Simulation summary

Crystal; Symmetry; System; Theory; Remark; Mean atomic volume [Å³ per atom]; experimental value
Mg3ZnO4; Pmmm, no. 47; -; r2SCAN; -; 9.4; -
MgCd2ZnSTe3; Amm2, no. 38; -; PET-OMat-S (machine-learned potential); -; 31.5; -
C7Si9; R3m, no. 160; -; r2SCAN; -; 11.1; -
NiAs-type NbS; P63/mmc; -; LAK; -; 16.4; volume 15.42 Å³/atom (diffraction)
Cd3STe2; Cm, no. 8; -; Stillinger-Weber (force field); -; 30.7; -
CdZn2Se3; P3m1, no. 156; -; PBEsol; -; 24.2; -
Ba2TiSnO6; Fm-3m; -; MS2; -; 13.4; -
Y2ZnSb4; P-4m2; -; WC; -; 25.2; -
Ga2S2Se; Cc, no. 9; (001)-plane biaxial strain: -1%; rSCAN; -; 22.9; -
Rb2LiAlF6; Fm-3m, no. 225; -; LDA; -; 12.1; -
CdZn3S4; P-43m, no. 215; -; PBEsol; -; 20.5; -
Ag2InGaSe2Te2; C2, no. 5; (001)-plane biaxial strain: +1%; PET-OMAD-S+D3(BJ) (machine-learned potential); -; 27.7; -
BaScPt2Zn; I-4m2, no. 119; -; r2SCAN+SOC; -; 22.2; -
Hf6ZrTiRh4; I4mm, no. 107; -; r2SCAN; -; 18.3; -
W3Mo5; Im-3m; -; PBEsol; -; 15.5; -
orthorhombic Ti3Sn; -; -; HSE06; -; 17.6; -
RbLiCd3O4; Cm, no. 8; uniaxial strain ε = -0.5% along [010]; HSE06; -; 15.6; -
LaCu4In; F-43m, no. 216; (001)-plane biaxial strain: -2%; PET-OMat-S (machine-learned potential); -; 16.7; -
SrZnNCl; Cm; -; PET-MAD-S 1.6+D3(BJ) (machine-learned potential); -; 17.7; -
Hg2Be3S4Se; R3m, no. 160; -; PET-OMat-S (machine-learned potential); -; 19.3; -
Pt7Al; Fm-3m; -; PET-MAD-S 1.6 (machine-learned potential); -; 15.1; -
Ir2SbAsSe2; P2_1, no. 4; -; PBEsol; -; 18.6; -
zinc tin phosphide; P-4m2, no. 115; -; PET-OMat-S (machine-learned potential); -; 23.2; -
EuSb2O4I; P4/mmm, no. 123; -; HSE06; -; 17.5; -
SrAu2Sn2; P2_1/m, no. 11; -; PBEsol; -; 24.6; -
MgHg3SSe2Te; Cm, no. 8; -; r2SCAN; -; 29.2; -
BaRuAsO6; P312, no. 149; -; r2SCAN; not the ground state; 14.3; -
PdGaO2; R-3m; -; optB88-vdW; -; 11.8; -
BeCdZn3Se5; Imm2, no. 44; -; optPBE-vdW; -; 23.7; -
chromium tetraboride; Immm, no. 71; -; MS-PBEl; -; 7.4; volume 7.48 Å³/atom (293 K, diffraction)
GaAl3As3Sb; R3m; -; PBEsol; -; 24.3; -
B2AsP; P3m1, no. 156; 4:4 superlattice; GFN1-xTB (tight binding); -; 12.5; -